SrTi<sub>2</sub>HfO<sub>6</sub> [R32]; AM05; density of states within about 0.2 eV of the Fermi level 0.434 states/eV per atom; spin polarisation near the Fermi level 39.79 %; largest spin moment on one atom 0.599 μB
PbRuO<sub>3</sub> [Pm-3m]; DFT-PBE; density of states within about 0.2 eV of the Fermi level 0.537 states/eV per atom; spin polarisation near the Fermi level -8.50 %; largest spin moment on one atom 1.033 μB
MnFe [P4/mmm]; DFT-r2SCAN (remark: doubtful); density of states within about 0.2 eV of the Fermi level 1.396 states/eV per atom; mean Fermi velocity 3.340 10⁵ m/s
VF<sub>2</sub>Cl [P4/mmm], (110) biaxial strain, ε = +1.5%; DFT-PBE; density of states within about 0.2 eV of the Fermi level 0.866 states/eV per atom; mean Fermi velocity 1.617 10⁵ m/s; spin polarisation near the Fermi level 100 %; largest spin moment on one atom 1.810 μB; energy relative to the unstrained cell 3.548 meV/atom; mean in-plane stress, positive in tension 1.842 GPa
Ag2Cu3 [R-3m]; DFT-PBEsol; density of states within about 0.2 eV of the Fermi level 0.283 states/eV per atom
LiMg2Ge [Fm-3m]; DFT-r2SCAN; density of states within about 0.2 eV of the Fermi level 0.452 states/eV per atom; mean Fermi velocity 8.190 10⁵ m/s
InBSb<sub>2</sub> [P-4m2]; DFT-PBE (remark: doubtful); density of states within about 0.2 eV of the Fermi level 0.095 states/eV per atom
TiCrO<sub>2</sub>Cl<sub>2</sub> [Pmm2]; r2SCAN+rVV10; density of states within about 0.2 eV of the Fermi level 0.433 states/eV per atom; spin polarisation near the Fermi level 100 %; largest spin moment on one atom 2.571 μB
HgCuAl<sub>2</sub>O<sub>4</sub> [P-6m2]; LAK; density of states within about 0.2 eV of the Fermi level 0.143 states/eV per atom; spin polarisation near the Fermi level -53.84 %; largest spin moment on one atom 0.280 μB
InGa2AsSb2 [P3m1]; DFT (LDA); density of states within about 0.2 eV of the Fermi level 0.077 states/eV per atom
Si2HfMo2N5 [R3m]; DFT-PBE; density of states within about 0.2 eV of the Fermi level 0.339 states/eV per atom
Co<sub>2</sub>RuSi [Fm-3m]; RPBE; density of states within about 0.2 eV of the Fermi level 1.022 states/eV per atom; mean Fermi velocity 2.871 10⁵ m/s; spin polarisation near the Fermi level -48.56 %; largest spin moment on one atom 1.458 μB
Co<sub>3</sub>Fe [C2/m]; DFT-PBE; density of states within about 0.2 eV of the Fermi level 0.920 states/eV per atom; mean Fermi velocity 3.072 10⁵ m/s; spin polarisation near the Fermi level -66.03 %; largest spin moment on one atom 2.559 μB
GaInNAs [P3m1]; DFT-PBEsol; density of states within about 0.2 eV of the Fermi level 0.105 states/eV per atom
body-centered cubic elemental lithium; DFT-PBE; density of states within about 0.2 eV of the Fermi level 0.481 states/eV per atom; mean Fermi velocity 8.348 10⁵ m/s; shear modulus (Hill average) 4.45 GPa; Young's modulus (Hill average) 12.10 GPa; elastic constant C11 15.24 GPa; elastic constant C12 13.77 GPa [experiment: shear modulus = 2.83 GPa (acoustic pulse-echo), Young's modulus = 11.7 GPa (bcc), C11 = 13.3 GPa (298 K, EBSD-coupled nanoindentation), C12 = 11.3 GPa (single crystal)]
InB<sub>4</sub>N<sub>4</sub>P [R3m]; DFT-PBE; density of states within about 0.2 eV of the Fermi level 0.123 states/eV per atom
WNbS3Se [P3m1], on the lattice of WVS3Se; DFT-PBE; density of states within about 0.2 eV of the Fermi level 0.479 states/eV per atom
SnCuO<sub>2</sub> [P4mm]; DFT (LDA) (remark: doubtful); density of states within about 0.2 eV of the Fermi level 0.425 states/eV per atom
MgPtO<sub>2</sub> [R-3m], under uniaxial strain of +3% in the [11-20] direction, other dimensions fixed; DFT-PBE; density of states within about 0.2 eV of the Fermi level 0.875 states/eV per atom; mean Fermi velocity 2.421 10⁵ m/s; energy relative to the unstrained cell 5.022 meV/atom; uniaxial stress, positive in tension 4.542 GPa
Ni4Sn3Si [Pm]; rSCAN; density of states within about 0.2 eV of the Fermi level 0.303 states/eV per atom
NiAs-type MoN [P63/mmc]; vdW-DF-cx; density of states within about 0.2 eV of the Fermi level 0.467 states/eV per atom; mean Fermi velocity 6.958 10⁵ m/s
Sn2GeSi [R3m], -3% uniaxial strain along [0001]; DFT (LDA); density of states within about 0.2 eV of the Fermi level 0.182 states/eV per atom; energy relative to the unstrained cell 7.711 meV/atom; uniaxial stress, positive in tension -2.848 GPa
AlB<sub>4</sub>N<sub>4</sub>P [R3m], (0001) biaxial strain, ε = -0.75%; GFN1-xTB (tight binding); density of states within about 0.2 eV of the Fermi level 0.069 states/eV per atom; energy relative to the unstrained cell 1.448 meV/atom; mean in-plane stress, positive in tension -2.872 GPa
W2C [P-31m], +3% biaxial strain in the (0001) plane; DFT-r2SCAN; density of states within about 0.2 eV of the Fermi level 0.597 states/eV per atom; energy relative to the unstrained cell 32.34 meV/atom; mean in-plane stress, positive in tension 13.45 GPa